{"formula": "Ca₈CoPt", "sg": "Fm-3m, No. 225", "xc": "LDA", "ΔHf [eV per atom]": -0.16}
{"formula": "ordered GaTe₀.₅S₀.₅", "sg": "P6₃mc, No. 186", "xc": "r²SCAN+D3(BJ)", "lowest optical-branch frequency at the BZ center (negative for an imaginary mode) [cm⁻¹]": 17.89}
{"formula": "ω-Ti", "xc": "vdW-DF-cx", "remark": "doubtful: the average over energy may be far from the value at the Fermi level itself, and can even change the other way", "electronic density of states near the Fermi level (within about 0.2 eV) [states/eV per atom]": 1.012}
{"formula": "As4Se2S", "sg": "R-3m", "case": "at 1.5 GPa", "xc": "r²SCAN+rVV10", "theoretical bandgap [eV]": 0.00}
{"formula": "Ca₂AuZn₂", "sg": "Immm, No. 71", "xc": "N12", "cell volume per atom [Å³/atom]": 22.3}
{"formula": "LiAgZnBr₄", "sg": "I-4, No. 82", "xc": "optB88-vdW", "C44 [GPa]": 7.41, "Γ-point frequency of the computational cell's topmost phonon branch [cm⁻¹]": 306.7, "formation energy referenced to the I-4 phases of Ag₂ZnBr₄ and Li₂ZnBr₄ [meV per atom]": 5.089, "νH": 0.371, "polycrystalline P-wave velocity [km s⁻¹]": 2.517, "isotropic aggregate VS [km s⁻¹]": 1.139}
{"formula": "Pd3Te2", "sg": "R32", "xc": "r²SCAN+SOC", "electronic density of states near the Fermi level (within about 0.4 eV) [states/eV per atom]": 0.357}
{"formula": "BaPdZn₂Si", "sg": "I4mm, No. 107", "xc": "PBEsol", "cell volume per atom [Å³/atom]": 20.0}
{"formula": "SnCd₅Se₅Te", "sg": "P3m1, No. 156", "case": "fixed SnGe₅Se₅Te cell", "xc": "r²SCAN", "mean NN distance [Å]": 2.898, "average first-shell bond length around the Cd site [Å]": 2.909}
{"formula": "PdCo₂InSb", "sg": "P3m1, No. 156", "xc": "PBEsol", "ΔHf [eV per atom]": -0.09}
{"formula": "Cs₃P", "sg": "P6/mmm, No. 191", "xc": "PBEsol", "cell volume per atom [Å³/atom]": 60.7}
{"formula": "dolomite-type SrMgC₂O₆", "xc": "HISS+SOC", "theoretical bandgap [eV]": 8.11}
{"formula": "C₄S₆", "sg": "P2₁/c, No. 14", "xc": "HSE06+D3(BJ)", "remark": "without LO-TO splitting", "highest Γ-point phonon frequency [cm⁻¹]": 1489}
{"formula": "Sc₂SnS₄", "sg": "R-3m, No. 166", "xc": "M08-SO", "remark": "doubtful: the k-points may have missed a band edge, or a crossing of bands", "theoretical bandgap [eV]": 1.92}
{"formula": "ScSi₂", "sg": "P6/mmm, No. 191", "xc": "r²SCAN-L", "cell volume per atom [Å³/atom]": 16.8, "lab value": "volume = 15.02 Å³/atom (diffraction)"}
{"formula": "Ru₂CuAl₃", "sg": "Cmmm, No. 65", "xc": "PBEsol", "lowest optical-branch frequency at the BZ center (negative for an imaginary mode) [cm⁻¹]": 131.7}
{"formula": "Mo₄Pt₃Cu", "sg": "Cmm2, No. 35", "case": "fixed Mo₄Pt₃Ag cell", "xc": "rev-vdW-DF2", "electronic density of states near the Fermi level (within about 0.2 eV) [states/eV per atom]": 0.688}
{"formula": "BaAuPb3", "sg": "I4mm", "xc": "r²SCAN+SOC", "cell volume per atom [Å³/atom]": 31.7}
{"formula": "SrMg₂H₆", "sg": "P4/mmm, No. 123", "xc": "HSE06", "remark": "doubtful", "electron band mass [m_0]": 0.38}
{"formula": "L12 TiIr₃", "case": "at 20 GPa", "xc": "LDA", "cell volume per atom [Å³/atom]": 13.2, "lab value": "TiIr3 (Pm-3m) at ambient pressure: volume = 14.36 Å³/atom (diffraction)"}
{"formula": "Gd₃ScO", "sg": "Pm-3m, No. 221", "case": "-1.2% equibiaxial strain in (001)", "xc": "PBEsol", "remark": "not the ground state", "cell volume per atom [Å³/atom]": 22.2}
{"formula": "NiNbAl₂", "sg": "P4/mmm, No. 123", "xc": "LDA", "electronic density of states near the Fermi level (within about 0.2 eV) [states/eV per atom]": 0.542, "Fermi velocity averaged over the Fermi surface [10⁵ m/s]": 4.125}
{"formula": "Ba₃SrBi₂O", "sg": "Immm, No. 71", "xc": "r²SCAN+rVV10", "cell volume per atom [Å³/atom]": 35.3}
{"formula": "SnSi₂", "sg": "P3m1, No. 156", "case": "+2.4% equibiaxial strain in (0001)", "xc": "GFN1-xTB (tight binding)", "cell volume per atom [Å³/atom]": 26.1}